PBEsol run on T-yttrium orthoniobate finished: mean atomic volume = 12 Å³/atom; vs experimental value: YNbO4 (C2/c): volume = 12.22 Å³/atom (diffraction)
r2SCAN run on hexagonal beryllium monoxide [P6_3/m] finished: mean atomic volume = 8 Å³/atom; vs experimental value: BeO (P63mc): volume = 6.90 Å³/atom (diffraction)
PET-OMAD-S (machine-learned potential) run on triclinic AuIn [P-1] finished: mean atomic volume = 21 Å³/atom
HSE06 run on tetragonal CsBe4P3 [P4/mmm], at 16 GPa finished: mean atomic volume = 14 Å³/atom
PET-MAD-S 1.6 (machine-learned potential) run on rhombohedral Nb2W5 [R-3m] finished: mean atomic volume = 17 Å³/atom
PBEsol run on BaAu2BAs [I4mm] finished: mean atomic volume = 23 Å³/atom
LDA run on AuAlS2 [R-3m] finished: mean atomic volume = 19 Å³/atom
PET-OMAD-S+D3(BJ) (machine-learned potential) run on orthorhombic Al6As5Sb [C222], at 1 GPa finished: mean atomic volume = 23 Å³/atom
r2SCAN run on monoclinic ordered K1.5Rb0.5AuSb [Pm] finished: mean atomic volume = 35 Å³/atom
HSEsol+SOC run on tetragonal Pt3Al [I4/mcm] finished: mean atomic volume = 14 Å³/atom
revTPSS run on tetragonal ordered In0.5Al0.5Bi [P-4m2] finished: mean atomic volume = 35 Å³/atom
WC run on orthorhombic Al2NP [Pmc2_1], -4.5% uniaxial strain along [010] finished: mean atomic volume = 15 Å³/atom
r²SCAN+D3(BJ) run on trigonal TiSnTe4 [P3m1] finished: mean atomic volume = 30 Å³/atom
PBEsol run on hexagonal ZrCu2Ge [P6_3/mmc] finished: mean atomic volume = 15 Å³/atom
SOGGA run on monoclinic SnPbGe10 [Cm] finished: mean atomic volume = 25 Å³/atom
r²SCAN+rVV10 run on orthorhombic Zr3NiO [Cmcm], -0.75% biaxial strain in the (010) plane finished: mean atomic volume = 16 Å³/atom
r2SCAN run on cubic MnSi4 [Im-3m] (remark: doubtful) finished: mean atomic volume = 15 Å³/atom
PBEsol run on Ag3Sn [I4/mmm] finished: mean atomic volume = 18 Å³/atom; vs experimental value: Ag3Sn (Pmmn): volume = 18.49 Å³/atom (diffraction)
MACE-MPA-0 (machine-learned potential) run on tetragonal Ba4Ga4AlSi3 [I-42m] finished: mean atomic volume = 28 Å³/atom
BEEF-vdW run on rhombohedral ordered K0.5Na0.5PbBr3 [R3], +2.4% uniaxial strain along [1-100] finished: mean atomic volume = 38 Å³/atom
PET-OMAD-S (machine-learned potential) run on Mg7ZnO8 [Cmmm] finished: mean atomic volume = 9 Å³/atom
PBEsol run on Pb2GeSiTe8 [C2/m] finished: mean atomic volume = 33 Å³/atom
PBEsol run on rhombohedral BaPdLi2 [R-3m] finished: mean atomic volume = 24 Å³/atom
PET-OMat-S (machine-learned potential) run on C15 NbCr2 [Fd-3m], -0.8% uniaxial strain along [001] finished: mean atomic volume = 14 Å³/atom; vs experimental value: unstrained NbCr2 (Fd-3m): volume = 14.13 Å³/atom (diffraction)